Crystal; Symmetry; Case; expt.; Method; Remark; Computed band gap [eV]
InAl2P2As; I-4m2; -; -; HSE06; -; 2.2
MnAu5; P-62m; at 9 GPa; -; r2SCAN; -; 0.0
ScY2AlO6; C2/m; -; -; SG4; -; 4.2
YBrCl2; P1, #1; -; -; rVV10; -; 3.8
Hg2Mg4SeTe5; P3m1; +0.8% uniaxial strain along [11-20]; -; evGW@r2SCAN; -; 0.8
SrHSI; P63mc, #186; -; -; HLE16; -; 5.3
GaBr2; C2/m, #12; -; -; PBEsol+D4; doubtful: it relaxed to a cell whose proportions differ from the given one's by over 8%; 2.2
Cd2BaCs2Se4; C2/m, #12; +2.4% uniaxial strain along [100]; -; HSE06; -; 2.4
Co4PtAl5; P4/mmm; -; -; HSE12s+SOC; -; 0.0
Bi2Ba2O2S3; C2/m, #12; -2.25% biaxial strain in the (100) plane; -; r2SCAN0; -; 3.2
SnZrBa4O8; Cmmm, #65; -; -; LDA; -; 3.6
Al3GaN4; P-43m, #215; +0.75% biaxial strain in the (111) plane; Al0.75Ga0.25N (alloy, wurtzite, P63mc): band gap = 5.25 eV (film, 300 K, deep-UV photoluminescence); PBEsol; -; 3.2
ScPtZn; Cmcm; -; -; HSE06; -; 0.0
stannite Cu2CdSnS4; I-42m; +3.6% uniaxial strain along [100]; unstrained Cu2CdSnS4 (stannite, I-42m): band gap = 1.29 eV (direct); B1WC; -; 1.0
RuV7; Im-3m, #229; -; -; r2SCAN-L; -; 0.0
In2Ga3P3As2; R3m; -; -; HSE06; -; 1.0
SnPdSeS2; C2/m, #12; -; -; DD-r2SCANH; -; 1.9
InGa2As2Sb; P3m1; -; -; PBEsol0; doubtful; 0.2
BeSrSbH; P3m1, #156; -; -; HISS+SOC; -; 2.0
Ge4RuP4; P1, #1; -; -; vdW-DF3-opt2; -; 1.0
Mo3Co; Pm-3n; -; -; HSE06; -; 0.0
Pt2S2SeTe; Pm, #6; -; -; HSE06+D3(BJ); -; 0.0
SnZnPAs; I212121, #24; -; -; HSE12; -; 1.4
Nd2PSb; P4/mmm, #123; on the lattice of La2PSb; -; HSE06; -; 0.0
BiHfTi2; P4/mmm, #123; on the lattice of Ti2TaBi; -; HSE12s; -; 0.0
ZrTaCN; Pmm2, #25; on the lattice of HfZrCN; -; HSE06; -; 0.0
AcCuTeO6; P312; -; -; HSE06; -; 2.6
Cd2ZnSe3; Cc, #9; -; Cd2ZnSe3 (alloy, P63mc): band gap = 1.99 eV (295 K, photoluminescence); HSE06; -; 1.8
LaYO2Te; I4mm; -; -; HSE06; -; 2.3
Sr2OPo; P4/nmm, #129; +3% shear strain between [001] and [110]; -; RS-DDH; -; 2.9
VAlSr2O6; Fm-3m, #225; -; -; PBE0-1/3; -; 4.1
B8 BaO; -; -; BaO (rocksalt, Fm-3m): band gap = 4.0 eV; r2SCAN-L; -; 2.6